crystal & symmetry & system & method & remark & result & experimental value \\
\hline
Cu$_{2}$InBS$_{4}$ & I$\bar{4}$, tetragonal & - & DFT (r2SCAN) & - & B$_{0}$ 92 GPa & - \\
TaTi$_{3}$CN$_{3}$ & P4mm, tetragonal & - & hybrid DFT (HSE06) & - & computed E$_{gap}$ 0.00 eV & - \\
La$_{2}$Rh & R$\bar{3}$m, rhombohedral & - & optB88-vdW & - & volume 32.5 Å^3/atom & - \\
Be$_{2}$SSe & P$\bar{4}$m2, tetragonal & - & DFT (r2SCAN) & - & computed E$_{gap}$ 2.98 eV & - \\
IrCuIn$_{2}$ & Pmmm, orthorhombic & - & DFT (PBEsol) & - & average DOS within approximately ±0.2 eV of the Fermi level 0.370 states/eV per atom; mean Fermi speed 6.406 10⁵ m/s; Voigt–Reuss–Hill shear modulus 41.94 GPa; VRH-averaged elastic modulus E 114.7 GPa; Drude plasma energy ħω_p averaged over directions 5.497 eV; ρ$_{0λ}$ averaged over transport directions 12.84 10⁻¹⁶ Ω m² & - \\
BaCa2SeO6 & R-3 & -2% biaxial strain in the (0001) plane & PBE0 & - & computed E$_{gap}$ 5.59 eV & - \\
Al$_{5}$PAsSb$_{3}$ & R3m, rhombohedral & - & DFT (PBEsol) & without LO-TO splitting & highest optical phonon frequency at Γ 420 cm⁻¹ & - \\
K$_{2}$MgZrS$_{4}$ & P2/m, monoclinic & - & mBJ & doubtful & m$_{e}$* 0.84 m₀ & - \\
KTlCd$_{2}$F$_{4}$Cl$_{2}$ & I4mm, tetragonal & at 1 GPa & DFT (PBEsol) & - & computed minimum direct energy gap 3.308 eV & - \\
Ti4Cr & I4/m & +3% biaxial strain in the (001) plane & BLYP & - & average DOS within approximately ±0.2 eV of the Fermi level 1.486 states/eV per atom; E$_{strain}$ 16.79 meV atom⁻¹; ⟨σ$_{∥}$⟩ (tension positive) 5.180 GPa & - \\
Y$_{2}$Au$_{2}$Al & Cmmm, orthorhombic & - & PET-MAD-S 1.6 (machine-learned potential) & - & Voigt–Reuss–Hill shear modulus 36.99 GPa; VRH-averaged elastic modulus E 95.85 GPa; Poisson's ratio from the Hill-averaged bulk and shear moduli 0.296; polycrystalline longitudinal sound velocity 3.799 km/s; polycrystalline transverse sound velocity 2.046 km/s; θ$_{D}$^el 240.9 K & - \\
BeCd2Zn5S8 & R3m & - & hybrid DFT (HSE06) & - & mass density 4.128 g cm⁻³; mean nearest-neighbour (NN) spacing 2.323 Å; a 3.857 Å; unit-cell parameter c 76.55 Å; mean distance between the sulfur site and the 4 closest atoms 2.376 Å & - \\
EuC$_{2}$ & I4/mmm, tetragonal & +3% biaxial strain in the (001) plane, other dimensions held & DFT (PBEsol) & doubtful: the average over energy may be far from the value at the Fermi level itself, and can even change the other way & average DOS within approximately ±0.2 eV of the Fermi level 2.496 states/eV per atom; mean Fermi speed 0.583 10⁵ m/s; spin polarisation in the vicinity of the Fermi level 95.16 % & - \\
Cu$_{2}$Co$_{2}$PtNi & P4/mmm, tetragonal & -1% biaxial strain in the (001) plane & r2SCAN+SOC & - & average DOS within approximately ±0.2 eV of the Fermi level 0.705 states/eV per atom; highest spin moment of any atom 2.001 μ_B; largest single-atom μ$_{orb}$ (magnitude) 0.080 μ_B & - \\
InGa3As3Sb & P3m1 & - & hybrid DFT (HSE06) & - & volume 25.8 Å^3/atom & - \\
Cs2Li2Cd2Se3S & C2 & - & DFT (PBEsol) & without LO-TO splitting & highest optical phonon frequency at Γ 338 cm⁻¹ & - \\
PdPt$_{5}$Ag$_{2}$ & Immm, orthorhombic & +0.8% uniaxial strain along [001] & DFT (r2SCAN) & - & maximum distance from Ag to its first-shell neighbors 2.828 Å; average strain perpendicular to the loading direction -0.293 % & - \\
Ba2PtAu & Amm2 & at 1.5 GPa & SevenNet-l3i5 (machine-learned potential) & without LO-TO splitting & highest optical phonon frequency at Γ 96 cm⁻¹ & - \\
wurtzite CdO & P6$_{3}$mc, hexagonal & +4.5% biaxial strain in the (10-10) plane & HISS & - & volume 16.4 Å^3/atom & unstrained CdO (Fm-3m): volume 12.95 Å³/atom (diffraction) \\
BaSrWAlO$_{6}$ & F$\bar{4}$3m, cubic & - & WC & - & heat of formation -2.78 eV atom⁻¹ & - \\
Ba$_{2}$OPo & P4/nmm, tetragonal & - & AM05 & - & harmonic mean of the directional hole effective masses 0.571 m₀ & - \\
BaMgBiH & P4/nmm, tetragonal & - & DFT (PBEsol) & - & harmonic mean of the directional hole effective masses 0.220 m₀; Voigt–Reuss–Hill shear modulus 23.50 GPa; VRH-averaged elastic modulus E 57.02 GPa; elastic modulus C$_{11}$ 79.73 GPa; elastic modulus C$_{12}$ 15.85 GPa & - \\
ScTiW$_{4}$ & F$\bar{4}$3m, cubic & on the lattice of ScTiFe4 & DFT (r2SCAN) & - & average DOS within approximately ±0.2 eV of the Fermi level 0.488 states/eV per atom & - \\
MgCd$_{2}$Zn$_{2}$S$_{5}$ & Imm2, orthorhombic & - & DFT (PBEsol) & - & m$_{e}$* 0.17 m₀ & - \\
Sr$_{2}$Cd$_{2}$SiGe & P4mm, tetragonal & - & mBEEF & - & average DOS within approximately ±0.2 eV of the Fermi level 0.169 states/eV per atom & - \\
ZrWN$_{2}$ & P$\bar{6}$, hexagonal & - & DFT (r2SCAN) & - & phonon contribution to the basal-plane electrical resistivity at room temperature 40.20 μΩ-cm; c-axis electron-phonon resistivity at room temperature 61.21 μΩ-cm; electron-phonon mass enhancement parameter λ 0.342; electron MFP at room temperature 9.194 nm & - \\
PbGe$_{4}$C & P3m1, trigonal & - & PET-MAD-S 1.6 (machine-learned potential) & - & B$_{0}$ 36 GPa & - \\
Y$_{3}$Sc$_{2}$AlN$_{6}$ & P4/mmm, tetragonal & - & PET-MAD-S 1.6 (machine-learned potential) & without LO-TO splitting & highest optical phonon frequency at Γ 769 cm⁻¹ & - \\
TiNb$_{2}$N & P4/nmm, tetragonal & - & HSE12s & - & volume 13.9 Å^3/atom & - \\
Mn$_{2}$FeZn & F$\bar{4}$3m, cubic & - & DFT (PBEsol) & doubtful & heat of formation 0.12 eV atom⁻¹ & - \\
chalcopyrite AgAlS$_{2}$ & - & at 1 GPa & hybrid DFT (HSE06) & - & computed E$_{gap}$ 2.90 eV & AgAlS2 (chalcopyrite, I-42d) at ambient pressure: band gap 3.13 eV \\
InGa$_{4}$P$_{3}$As$_{2}$ & R3m, rhombohedral & +1% uniaxial strain along [11-20] & DFT (PBEsol) & - & frequency of the lowest Γ-point optical mode (negative values denote imaginary frequencies) 42.20 cm⁻¹ & - \\